## TaNbO₅ (#10), arsenic at the oxygen position (As_{O}) (site 5 of 6), 5% As
DFT-PBEsol results
largest on-site spin moment: 0.364 μ_B

## Cu₃Se₂ (#8), neutral copper-site vacancy (V_{Cu}) (8-fold site), 30-atom cell
DFT-PBE results
remark: doubtful
N(E) within ~0.4 eV of E_F: 0.614 states/eV per atom

## LaPt₂Si₂ (#129), palladium at the platinum position (Pd_{Pt}) (4-fold site), 25% Pd
DFT-PBE results
a-axis length: 4.324 Å
c: 9.885 Å
average of the 4 shortest interatomic distances from the doping site: 2.511 Å
atomic volume change ΔΩ/Ω_0: 0.069 %

## B33 ZrNi (Cmcm), (110) surface, 6.3 Å film
DFT-PBE results
N(E) within ~0.2 eV of E_F: 0.989 states/eV per atom

## ordered Al₀.₂₅Ga₀.₇₅N (#215), boron at the aluminum position (B_{Al}), 1 in 4
HSE06@PBE results
calculated widest DOS gap near the Fermi level E_F: 3.684 eV
calculated HOMO-LUMO gap: 3.684 eV
experiment: Al0.25Ga0.75N (alloy, P63mc): band gap 3.95 eV (film, 106 nm, 300 K, spectroscopic ellipsometry)

## K₂PdC₂(112̄0) surface (#164), 10.4 Å film
DFT-PBE results
average nearest-neighbor distance: 2.046 Å
z_max − z_min of the slab's atomic positions: 7.828 Å
closest atom–atom distance: 1.272 Å

## Ta₂NbC₃ (#164), neutral niobium-site vacancy (V_{Nb}), 24-atom cell
optB88-vdW results
N(E) within ~0.4 eV of E_F: 0.281 states/eV per atom

## rutile vanadium dioxide(100) surface (#136), 13.7 Å film
DFT-PBE results
average nearest-neighbor distance: 1.860 Å
z_max − z_min of the slab's atomic positions: 13.42 Å
closest atom–atom distance: 1.744 Å

## beta-indium monoselenide, isolated sheet, 1 layer
optB86b-vdW results
calculated smallest valence-to-conduction band gap at the same k-point: 1.696 eV
experiment: bulk InSe (P63/mmc): band gap 1.28 eV

## NbW₂SiGe₅(010) surface (#8), 7.0 Å film
DFT-PBEsol results
E_vac − E_F: 4.36 eV

## TaWN₂ (#25), neutral tungsten-site vacancy (V_{W}), 32-atom cell
DFT (r2SCAN) results
mean outward NN displacement Δr around the defect: 0.067 Å
largest displacement magnitude among host-lattice atoms: 0.082 Å

## InGaS₃(112̄0) surface (#161), 9.5 Å film
SevenNet-l3i5+D3(BJ) (machine-learned potential) results
E_surf: 0.51 J/m²

## Pt3PdSi4 (Pm), neutral Pt vacancy (site 1 of 3), 32-atom cell
DFT-PBEsol results
mean outward NN displacement Δr around the defect: -0.104 Å
largest displacement magnitude among host-lattice atoms: 0.228 Å

## sulfur (#152), selenium substitutional (Se_{S}), 1 in 27
PBEsol+D3 results
remark: doubtful: it includes the strain energy of another functional's geometry
energy of substitution: 0.25 eV

## BaMg₂, film, in (101̄0) orientation,, about 11 Å thick, with Cd for the outermost Mg
vdW-DF-C09 results
calculated band-gap energy: 0.00 eV

## ordered AlSe₀.₇₅S₀.₂₅ (#156), neutral copper at an interstitial site (Cuᵢ), 32-atom cell, from the pure elements
r2SCAN+D3(BJ) results
remark: doubtful: it includes the strain energy of another functional's geometry
formation energy E_f: 1.21 eV

## Fe₅PtNi₄(110) surface (#123), 7.2 Å film
DFT-PBEsol results
E_surf: 2.61 J/m²

## zinc-blende mercury selenide(110) surface, 13.0 Å film
r2SCAN+rVV10 results
calculated band-gap energy: 0.50 eV
experiment: bulk HgSe (F-43m): band gap 0.0 eV (zero-gap material)

## KSrNbPO₆ (#216), tantalum at the niobium position (Ta_{Nb}), 1 in 4
DFT (r2SCAN) results
a-axis length: 7.582 Å
average of the 6 shortest interatomic distances from the doping site: 2.018 Å
atomic volume change ΔΩ/Ω_0: 0.151 %

## Ni₃Sn₄(110) surface (#12), 11.6 Å film
DFT-PBE results
E_surf: 1.02 J/m²

## Pt₃Al₇ (#229)
DFT (r2SCAN) results
remark: doubtful: the k-mesh, or the interpolation on it, may be too coarse
N(E) within ~0.4 eV of E_F: 0.236 states/eV per atom

## ordered In₀.₅Ga₀.₅P₀.₅As₀.₅ (#6)
HSE06@PBE results
calculated band-gap energy: 1.17 eV

## MoTe₄Br, neutral tellurium-site vacancy (V_{Te}) (site 1 of 4) in a sheet, 36-atom cell
DFT-PBEsol results
ionisation energy: 4.97 eV

## ordered Mg₀.₅Zn₀.₅Br₂ (#10), isolated sheet, 2 layers
PBE+D3 results
remark: doubtful
effective mass of electrons: 0.35 mₑ

## AuIn₄(110) surface (#68), 5.6 Å film
DFT-PBEsol results
E_vac − E_F: 4.14 eV

## aluminum tantalate(100) surface (#12), 5.8 Å film
DFT-PBE results
ionisation energy: 7.67 eV

## ZrWC₂(112̄0) surface (#187), 9.1 Å film
PET-OMAD-S (machine-learned potential) results
E_surf: 2.67 J/m²

## rock-salt AgCl (Fm-3m)
RPBE results
calculated widest DOS gap near the Fermi level E_F: 1.375 eV
calculated HOMO-LUMO gap: 1.375 eV
experiment: band gap 3.2 eV (298 K)

## YScPb (#139)
DFT-PBE results
N(E) within ~0.2 eV of E_F: 1.335 states/eV per atom

## C54 TiSi2 (Fddd)
DFT-PBEsol results
mean atomic volume: 13.8 A^3/atom
experiment: volume 14.14 Å³/atom (diffraction)

## ScAlCS (#25), neutral scandium-site vacancy (V_{Sc}), 32-atom cell
DFT-PBE results
calculated widest DOS gap near the Fermi level E_F: 0.324 eV
calculated HOMO-LUMO gap: 0.000 eV

## TiMoSi₂(100) surface (#31), 7.9 Å film
DFT-PBE results
E_vac − E_F: 4.28 eV